ZnAl2O4 spinel (Fd-3m) / r2SCAN meta-GGA / formation energy: -2.90 eV/atom; vs expt.: formation enthalpy -493.6 kcal/mol (gahnite, 298 K)
double perovskite La2MgSnO6, (111) facet / r2SCAN meta-GGA / surface energy: 1.28 J/m2
bct tin (I4/mmm), (110) facet / r2SCAN meta-GGA / work function: 3.91 eV; vs expt.: Sn (β (white), I41/amd): work function 4.42 eV (photoelectric)
Ag2CdSnTe3S (Cm) / r2SCAN+rVV10 / density: 5.83 g/cm³ / energy above competing phases: 53 meV/atom / cohesive energy: 2.98 eV/atom
GeAs2 (Pbam) / r2SCAN+D4 / step in the vacuum level across a free layer: 0.00 eV
claudetite II (arsenic trioxide) / r2SCAN+U / shear modulus: 11 GPa / Young's modulus: 27 GPa; vs expt.: As2O3 (amorphous): shear modulus 4.5 GPa, Young's modulus 11.9 GPa
TiW3 (Fm-3m), (110) facet / the study of adsorption in BEEF-vdW (on RPBE's structures) / spread of the adsorption energy of H over BEEF-vdW's ensemble: 0.05 eV
rutile germanium dioxide (P42/mnm) / r2SCANh / formation energy: -1.83 eV/atom; vs expt.: formation enthalpy -580.1 kJ/mol (298.15 K)